First-principles data

YAB (YAl3(BO3)4) in R32 by r²SCAN0, Reuss's bound, as under hydrostatic pressure -> bulk modulus 206 GPa
cotunnite-type CaH2 in Pnma by optB88-vdW -> volume 11.6 Å³ per atom [observed: volume 11.98 Å³/atom (diffraction)]
Sn3Hf5 in P63/mcm by rVV10 -> volume 22.4 Å³ per atom [observed: volume 22.19 Å³/atom (diffraction)]
RbSc(SeO3)2 in P63mc by B3LYP -> calculated band gap 6.19 eV [observed: optical gap 4.9 eV (298 K, UV-vis diffuse reflectance)]
rock-salt ZrN by PBE+D3 -> volume 11.8 Å³ per atom [observed: volume 11.99 Å³/atom (diffraction)]
KSb5S8 in Pc by BLYP (remark: it relaxed far from the starting structure) -> volume 34.5 Å³ per atom
C15 Rh2La in Fd-3m by vdW-DF-cx -> net magnetic moment 0.00 μB per atom
Ba2BiInS5 in Cmc21 by r²SCAN+D4 -> lattice constant a 4.175 Å, lattice constant b 18.376 Å, lattice constant c 12.841 Å [observed: a = 4.253, b = 18.252, c = 12.685 Å (293 K, diffraction, on the paper's own axes)]
BaLiF3 in Pm-3m by B3LYP -> formation energy -3.79 eV per atom
B2 RuAl in Pm-3m by r²SCAN-L -> lattice constant a 2.992 Å [observed: a = 2.992 Å (quoted from Fleischer et al.)]
half-Heusler HfPdSn in F-43m by HSE06, corrected for spin-orbit coupling -> formation energy -0.86 eV per atom
Rh in Fm-3m by r²SCANh -> bulk modulus 296 GPa [observed: bulk modulus 267 GPa (fcc, 300 K)]
zinc-blende GaSb in F-43m, after r2SCAN+rVV10 structural relaxation by G₀W₀@HSE06 -> calculated band gap 1.08 eV [observed: band gap 0.72 eV (sphalerite)]
cubic Laves phase Co2Nb by r2SCAN meta-GGA -> net magnetic moment 1.11 μB per atom
CrP4 in C2/c by optB88-vdW -> formation energy -0.29 eV per atom
PtZr in Cmcm by LAK -> formation energy -1.20 eV per atom [observed: formation enthalpy -190 kJ/mol]
chalcopyrite ZnGeAs2 in I-42d by SCAN -> longitudinal speed of sound 4.90 km/s, transverse speed of sound 2.86 km/s, Debye temperature 332 K [observed: transverse speed of sound 2.73 km/s, Debye temperature 263 K (from elastic constants)]
kesterite-type SnZnCu2S4 by OFR2 -> volume 19.6 Å³ per atom [observed: volume 20.02 Å³/atom (293 K, diffraction)]
NiLaC2 in Amm2 by vdW-DF3-opt2 -> volume 13.7 Å³ per atom
rock-salt EuTe in Fm-3m by r²SCAN+D3 -> longitudinal speed of sound 3.28 km/s, transverse speed of sound 1.98 km/s, Debye temperature 195 K [observed: Debye temperature 189 K (NaCl type, from elastic constants)]
Ag2Gd in I4/mmm by optB86b-vdW -> formation energy -0.31 eV per atom
half-Heusler CoZrSb in F-43m by r²SCANh -> calculated least direct gap 2.56 eV
BaV2O6·H2O in P212121 by PBE+U, Reuss's bound, as under hydrostatic pressure -> bulk modulus 19 GPa
NaCl-type BaS by vdW-DF3-opt2 -> elastic constant C33 106 GPa, elastic constant C44 17.9 GPa, elastic constant C66 17.9 GPa